## HfSiS [P4/nmm]
r2SCAN meta-GGA results
volume: 16.6 Å³ per atom
experiment: volume = 16.52 Å³/atom (diffraction)

## La4Y2B2N7 [C2/m]
r2SCAN+rVV10 results
volume: 14.8 Å³ per atom

## K3BP2 [Immm]
r2SCAN+rVV10 results
volume: 28.9 Å³ per atom
experiment: K3BP2 (C2/c): volume = 29.20 Å³/atom (diffraction)

## MgCrHf2N4 [I-4m2]
r2SCAN meta-GGA results
volume: 10.8 Å³ per atom

## CsAuBr2Cl [I4/mmm]
r2SCAN+rVV10 results
volume: 31.9 Å³ per atom

## YMgPb [I4/mmm]
r2SCAN meta-GGA results
volume: 26.4 Å³ per atom

## Zr2PTe2 [P-3m1]
optB86b-vdW results
volume: 25.2 Å³ per atom

## rocksalt tin selenide
vdW-DF-cx results
volume: 26.7 Å³ per atom
experiment: volume = 27.27 Å³/atom (diffraction)

## MnAl2 [I4/mmm]
r2SCAN meta-GGA results
volume: 14.4 Å³ per atom

## BaMgAs2O7 [P-1]
r2SCAN+rVV10 results
volume: 14.2 Å³ per atom

## LiMgSCl [Pmn2_1]
r2SCAN meta-GGA results
volume: 21.9 Å³ per atom

## Tc5Pt3B [Cm]
r2SCAN meta-GGA results
volume: 13.8 Å³ per atom

## InZr2NS2 [R-3m]
r2SCAN+rVV10 results
volume: 19.1 Å³ per atom

## mercury thiogallate [Fd-3m]
r2SCAN meta-GGA results
volume: 20.3 Å³ per atom
experiment: HgGa2S4 (I-4): volume = 22.21 Å³/atom (diffraction)

## calcium imide [I4mm]
r2SCAN+rVV10 results
volume: 11.6 Å³ per atom

## Ba7Be2O6Te3 [R-3m]
r2SCAN meta-GGA results
volume: 27.9 Å³ per atom

## Rh2Be [I4/mcm]
DFT (PBEsol) results
volume: 11.5 Å³ per atom

## LuCuO2 [R-3m]
r2SCAN+rVV10 results
volume: 14.3 Å³ per atom

## SrPtN [P4/mmm]
rev-vdW-DF2 results
volume: 18.9 Å³ per atom

## YZn3 [Pnma]
r2SCAN meta-GGA results
volume: 18.0 Å³ per atom
experiment: volume = 18.62 Å³/atom (diffraction)

## KMn4As3 [P4/mmm]
r2SCAN+rVV10 results
volume: 21.5 Å³ per atom

## Au3Tl2Bi [P-6m2]
DFT (PBE) results
volume: 26.8 Å³ per atom

## ZnSnS2 [P3m1]
r2SCAN+rVV10 results
volume: 22.8 Å³ per atom

## Bi2ZnPdO6 [C2/c]
r2SCAN meta-GGA results
volume: 12.5 Å³ per atom